We ran DFT (PBEsol) on the (110) surface plane of NiVO4 (C2/c, no. 15) (film thickness 13.6 Å) (remark: doubtful: the run may have ended in a false, metastable or unconverged electronic or spin state) and found that its calculated energy gap is 0.0 eV.
We ran HSE06 hybrid DFT on HfTiIr2Ni4Ge4 (I4mm, no. 107) and found that its calculated energy gap is 0.0 eV.
We ran DFT (PBEsol) on the (010) surface plane of CaH2F4 (Fddd, no. 70) (film thickness 7.5 Å) and found that its calculated energy gap is 7.1 eV.
In experiments on bulk NiWO4 (monoclinic wolframite, P2/c), the band gap is 3.0 eV (powder, 300 K, optical absorption). We ran HSEsol on the (001) surface plane of NiWO4 (P21/c, no. 14) (film thickness 7.5 Å) (remark: doubtful: the cell's symmetry or starting geometry may have kept it from a lower structure) and found that its calculated energy gap is 3.1 eV.